Calculated properties

compound & symmetry & system & functional & remark & result & experiment \\
\hline
Li$_2$Ta$_4$O$_{11}$ & R-3c & - & G0W0 from r2SCAN, before the exciton & - & calculated band gap by G0W0, before the exciton 5.40 eV & - \\
gamma-trititanium pentaoxide & - & - & r2SCAN+U & - & volume 10.9 Å³ per atom & volume 10.68 Å³/atom (300 K, diffraction) \\
chalcopyrite ZnSnP2 & I-42d & - & r2SCAN+rVV10 & - & formation energy -0.27 eV per atom & formation enthalpy -86.6 kJ/mol \\
Zn$_2$Ge$_2$AsP$_3$ & C2 & (20-1) facet & r2SCAN meta-GGA & - & surface energy 0.90 J/m² & - \\
Co$_2$Pd$_3$ & R-3m & - & r2SCAN meta-GGA & - & bulk modulus 175 GPa & - \\
ThPd$_3$ & Pm-3m & temperature: 300 & Boltzmann equation in r2SCAN & without scattering by electrons; metallic, and in good metals electrons carry most of the heat; the lattice part leaves out scattering by electrons, so may be too high & mean lattice thermal conductivity at 300 K by the Boltzmann equation in r2SCAN 4.61 W/(m K); lattice thermal conductivity in its worst direction at 300 K by the Boltzmann equation in r2SCAN 4.61 W/(m K); ratio of the best direction's lattice thermal conductivity to the worst's at 300 K by the Boltzmann equation in r2SCAN 1.00 & - \\
Y$_3$GaO$_6$ & Cmc2$_1$ & - & r2SCAN meta-GGA & - & shear modulus 68 GPa; Young's modulus 178 GPa & - \\
MgSc$_6$Si$_2$Se$_{14}$ & P3 & - & HSE06 hybrid DFT & - & calculated band gap 2.15 eV & - \\
Mn$_3$Ni & I4/mmm & - & revTPSS & - & volume 11.0 Å³ per atom & - \\
Fe$_2$Co$_3$Al & Cmmm & (010) facet & r2SCAN meta-GGA & - & surface energy 2.41 J/m² & - \\
Cd$_8$Te$_7$S & F-43m & temperature: 300 & Boltzmann equation in the hybrid HSE06 & - & mean lattice thermal conductivity at 300 K by the Boltzmann equation in HSE06 4.48 W/(m K); lattice thermal conductivity in its worst direction at 300 K by the Boltzmann equation in HSE06 4.48 W/(m K); ratio of the best direction's lattice thermal conductivity to the worst's at 300 K by the Boltzmann equation in HSE06 1.00; mean width of the phonons, as a share of their frequency, at 300 K by the Boltzmann equation in HSE06 2.10 % & - \\
Rb$_4$H$_4$Te$_2$O$_{10}$·10H$_2$O & P-1 & - & the RPA on the volume (on r2SCAN's orbitals) & - & volume by the RPA 10.64 Å³ per atom & - \\
RuIr$_3$O$_8$ & Immm & - & r2SCAN meta-GGA & - & shear modulus 108 GPa; Young's modulus 288 GPa & - \\
BaV$_3$O$_8$ & P2$_1$/m & - & r2SCAN+U+rVV10 & - & volume 13.2 Å³ per atom & - \\
titanium trialuminide & I4/mmm & - & r2SCAN meta-GGA & - & volume 15.6 Å³ per atom & - \\
CCTO (calcium copper titanium oxide) & - & - & HSE06 hybrid DFT & - & largest atomic moment 0.74 μB; magnetisation 0.00 T; lead of parallel spins over the best other order -2 meV per magnetic atom & ordered moment 1 μB (perovskite-like, powder, for Cu, neutron diffraction) \\
Fe$_{13}$Si$_3$ & Pm-3m & - & r2SCAN meta-GGA & - & formation energy -0.15 eV per atom & - \\
cristobalite-type boron arsenate & I-4 & - & HSE06 hybrid DFT & - & calculated least direct gap 7.26 eV & - \\
Ti4Al3 & P6/mmm & - & the RPA on formation and cohesion (on r2SCAN's orbitals) & - & cohesive energy by the RPA 4.35 eV per atom & - \\
Na$_2$BaTa$_2$O$_7$ & I4/mmm & (001) facet & r2SCAN meta-GGA & - & surface energy 0.49 J/m² & - \\
alpha-B2O3 & P3121 & - & HSE06 hybrid DFT & - & calculated band gap 8.46 eV & band gap 9.0 eV (α, hexagonal) \\
CsTe4 & P21/c & - & r2SCANh & - & calculated least direct gap 1.14 eV; calculated band gap with spin-orbit coupling 1.01 eV; density 5.02 g/cm³; energy above competing phases -6 meV/atom & - \\
diphosphorus tetrabromide & P-1 & - & G0W0 with spin-orbit coupling & - & calculated band gap 4.10 eV & - \\
Mg3IrO6 & R3 & u: 5.3, double counting: following, bands: pbesol, kelvin: 600 & PBEsol+DMFT at 600 K with U = 5.3 eV and no U on the anions & - & magnetic ions' share of the states at the poorer edge of the gap by DMFT, taken as 0 if there is no gap or a wide band sets it 0.00 % & - \\
CoNb2O6 & P42/mnm & - & r2SCAN meta-GGA & - & density 5.52 g/cm³; energy above competing phases 21 meV/atom; cohesive energy 6.37 eV/atom & CoNb2O6 (Pbcn): density 5.56 g/cm³ \\
NaCa$_2$IO$_6$ & P2$_1$/c & - & diffusion Monte Carlo on cohesion (with LDA's fixed nodes) & - & cohesive energy by diffusion Monte Carlo 4.23 eV per atom & - \\
CoCu8 & I4/mmm & - & r2SCAN meta-GGA & - & largest atomic moment 1.84 μB; magnetisation 0.00 T; size of the spin polarisation at Fermi level 0.00 %; lead of parallel spins over the best other order -7 meV per magnetic atom & - \\
Pd2Sn3 & P63/mmc & - & r2SCAN meta-GGA & - & formation energy -0.40 eV per atom & - \\
FeCo$_4$Ni$_4$ & P-3m1 & (01-12) facet & r2SCAN meta-GGA & - & surface energy 2.35 J/m² & - \\
SrInF$_5$ & C2/c & - & r2SCAN meta-GGA & - & bulk modulus 95 GPa & - \\
FePt6Zn & P4/mmm & (113) surface & r2SCAN meta-GGA & - & work function 5.04 eV & - \\
WSi & P2$_1$3 & (100) facet & r2SCAN meta-GGA & - & work function 4.35 eV & - \\